DFT results

Task: estimate the r²SCAN result for Zn₃CdMg₂O₆ in No. 156 (remark: without LO-TO splitting).
Answer: maximum zone-center phonon frequency (no LO-TO splitting) 632 1/cm

Q: What does HISS give for Co2AlSi in Fm-3m (+0.8% biaxial strain in the (110) plane) (remark: without LO-TO splitting)?
A: The maximum zone-center phonon frequency (no LO-TO splitting) is 382 1/cm.

Q: What does r²SCAN give for Ge₃Si₇ in No. 44 (remark: without LO-TO splitting)?
A: The maximum zone-center phonon frequency (no LO-TO splitting) is 502 1/cm.
Experimentally, Ge3Si7 (alloy, Fd-3m) has a highest zone-centre phonon of 499 cm⁻¹ (film, Raman).

Task: estimate the HSE06 result for GaHf₂C in No. 194 (remark: without LO-TO splitting).
Answer: maximum zone-center phonon frequency (no LO-TO splitting) 615 1/cm